First-principles data

HSE06 gives rhombohedral Cl12MoRb2W in R-3m (+1.5% isotropic strain within the (0001) plane) a maximum spin magnetic moment on a single atom of 0.895 μ_B.

In experiments on BiFeO3 (R3c), the ordered moment is 3.9 μB (for Fe, give or take 0.2, including the spin that spreads onto neighbouring oxygen, at 5 K, by inelastic neutron scattering, on a single crystal). LDA gives rhombohedral BiFeO3 in R3c (+4.5% shear, axes [1-100] and [0001]) a maximum spin magnetic moment on a single atom of 3.829 μ_B.

HSE06 gives orthorhombic CsCuSe3U in Cmcm ((100) in-plane biaxial strain of +1.5%, no out-of-plane cell relaxation) a maximum spin magnetic moment on a single atom of 1.953 μ_B.

r2SCAN predicts that Rh2Ni3 in Immm (+1.5% biaxial strain in the (001) plane) (remark: doubtful) has a maximum spin magnetic moment on a single atom of 0.931 μ_B.

PBEsol predicts that tetragonal MnSnTe4Tl2 in I-42m (-2% isotropic strain within the (001) plane) has a maximum spin magnetic moment on a single atom of 3.972 μ_B, an E_strained − E_unstrained of 3.710 meV atom⁻¹ and a ⟨σ∥⟩ (tension positive) of -0.909 GPa.

PBEsol+U gives rhombohedral InMg2MoO6 in R3 a maximum spin magnetic moment on a single atom of 1.056 μ_B.

AM05 predicts that rhombohedral CdF6Mo in R-3 (+1.6% isotropic strain within the (0001) plane) has a maximum spin magnetic moment on a single atom of 1.679 μ_B.

HSE12s predicts that rhombohedral NiO3Sc in R3c has a maximum spin magnetic moment on a single atom of 1.381 μ_B.

HSE06 predicts that orthorhombic Mg2N4PV in Fmm2 has a maximum spin magnetic moment on a single atom of 1.527 μ_B.

r2SCAN predicts that orthorhombic Cu2FeGeSe4 in Pmn2_1 (remark: not the ground state) has a maximum spin magnetic moment on a single atom of 3.204 μ_B.

r2SCAN gives trigonal Mn2SrTe3 in P-3m1 (remark: not the ground state) a maximum spin magnetic moment on a single atom of 4.480 μ_B.

HSE06 predicts that monoclinic CaF6Mn in C2/m has a maximum spin magnetic moment on a single atom of 2.863 μ_B and an energy relative to the R-3 phase of 0.19 meV atom⁻¹.